Computed values

formula	space group	system	method	remark	result	experimental value
paramelaconite (Cu₄O₃)	-	O-site Br (Br_O) (site 1 of 2), 1/12 substitution	r²SCAN	-	lattice constant a 6.025 Å; lattice constant c 9.931 Å; mean distance from the doped site to its 4 nearest neighbours 2.509 Å; change in volume per atom 8.501 %	-
(110) tetragonal Al₂CoNi₂Pt surface	P4mm	film thickness 6.0 Å	SOGGA	-	density of states within about 0.2 eV of the Fermi level 0.864 states/eV per atom; spin polarisation near the Fermi level -30.06 %; largest spin moment on one atom 1.293 μB	-
orthorhombic Cr₅MoP₄Zr	Amm2	-	r²SCAN	doubtful: it relaxed to a cell whose proportions differ from the given one's by over 8%	energy of formation -0.56 eV/atom	-
(101) tetragonal Cr₄NiV₅ surface	P4/mmm	film thickness 5.7 Å	HSE06	-	density of states within about 0.2 eV of the Fermi level 0.561 states/eV per atom	-
(001) cubic plutonium antimonide surface	Fm-3m	film thickness 9.2 Å	r²SCAN	-	surface energy 0.51 J/m2	-
cubic AlOY₃	Pm-3m	Y-site La (La_Y), 1/24 substitution	r²SCAN	-	substitution energy 0.17 eV	-
ZrWCoSi2	I-4m2	-	PBEsol	-	bulk modulus 192 GPa	-
Ta2B	I4/mcm	-	PET-MAD-S 1.6 (machine-learned potential)	-	volume 13.6 Å³/atom	volume 13.56 Å³/atom (diffraction)
(010) orthorhombic C₂TiV₂ surface	Immm	film thickness 8.0 Å	r²SCAN	-	mean distance to the nearest neighbour 1.990 Å; distance between the film's outermost nuclei 6.199 Å; shortest distance between two atoms 1.916 Å	-
LaIrGe2	Cmcm	(001) surface, 6.6 Å film	r²SCAN	-	surface energy 1.14 J/m2	-
tetragonal HKRb₂Te	P4/mmm	neutral Te vacancy (V_Te), simulation box of 40 atoms	HSE06	-	calculated widest gap near the Fermi level 2.197 eV; calculated gap between filled and empty levels 0.874 eV	-
CuFePd₂	-	(100)-oriented film, thickness ≈ 8 Å, indexed as {110} in the underlying tetragonal cell, Ni substituted for the outermost Cu	r²SCAN	-	work function 4.69 eV	-
Pd2Se3	R-3c	neutral Se-on-Pd antisite, 30-atom cell	r²SCAN	-	density of states within about 0.4 eV of the Fermi level 0.492 states/eV per atom	-
Ca2AgGa3Al4	C222	Si substituting for Ga (4-fold site), 1 in 9	PET-OMAD-S (machine-learned potential)	-	substitution energy 0.32 eV	-
(10-10) trigonal Hf₂N₃V surface	P-3m1	film thickness 5.4 Å	r²SCAN	doubtful	work function 3.52 eV	-
(0001) rhombohedral Mo₂TaW₂ surface	R-3m	film thickness 4.6 Å	r²SCAN	-	density of states within about 0.2 eV of the Fermi level 1.101 states/eV per atom	-
monoclinic Au₄Cs₆KP₄Rb	Cm	-	MS-B86bl	-	hole mass (harmonic mean over directions) 1.168 m_e	-
tetragonal Ge₂Pt₇Zr	I4/mmm	-	MACE-MPA-0 (machine-learned potential)	-	volume 16.7 Å³/atom	-
monoclinic Mg₃O₄Zn	C2/m	neutral Mg vacancy (V_Mg) (site 3 of 3), simulation box of 32 atoms	r²SCAN	doubtful	net spin moment of the cell 0.000 μB	-
(100) tetragonal Al₃V₄ surface	I4/mmm	film thickness 7.8 Å	r²SCAN	-	density of states within about 0.2 eV of the Fermi level 0.817 states/eV per atom	-
(11-20) hexagonal InS₂Sc surface	P6₃/mmc	film thickness 9.2 Å	HSEsol	-	electron affinity 2.78 eV	-
tetragonal Au₂CuPd₅	I4/mmm	neutral Cu-on-Au antisite defect (Cu_Au), 32 atoms per supercell, pure elements as reference	PBEsol	-	defect formation energy 0.11 eV	-
monoclinic As₂CoRh	P2₁/m	-	r²SCAN	-	energy of formation -0.36 eV/atom	-
monoclinic Br₆CdV₂	C2/m	free-standing 2D crystal, 1 ML	HSE12	not the ground state	electron affinity 2.88 eV	-